crystal & space group & theory & volume [Å³ per atom] & experiment \\
\hline
ZrKS$_2$F & Pnma & r²SCAN+rVV10 & 23.8 & - \\
Pt$_2$CaSi$_2$ & P4/nmm & r2SCAN & 17.4 & - \\
Ga$_4$Y$_2$Sr$_6$O$_{15}$ & P2/c & r2SCAN & 14.9 & - \\
K3AsSe3 & P213 & r²SCAN+rVV10 & 31.9 & - \\
MoZr$_4$C$_5$ & R$\bar{3}$m & r2SCAN & 12.4 & - \\
Co$_7$Fe$_3$ & P4/mmm & r2SCAN & 11.2 & - \\
YCo2Ge2 & I4/mmm & r2SCAN & 15.8 & - \\
vivianite (Fe$_3$(PO$_4$)$_2$·8H$_2$O) & - & r²SCAN+U+rVV10 & 8.1 & volume = 8.38 Å³/atom (diffraction) \\
GaLiO$_2$ & Pna2$_1$ & r2SCAN & 10.7 & volume = 10.75 Å³/atom (diffraction) \\
Cd$_3$Mg$_2$TeS$_4$ & P2$_1$ & r2SCAN & 26.0 & - \\
Dy$_3$S$_4$ & I$\bar{4}$3d & r2SCAN & 20.3 & - \\
rocksaline MoMgN$_2$ & - & HSE06 & 9.5 & volume = 9.68 Å³/atom (298 K, diffraction) \\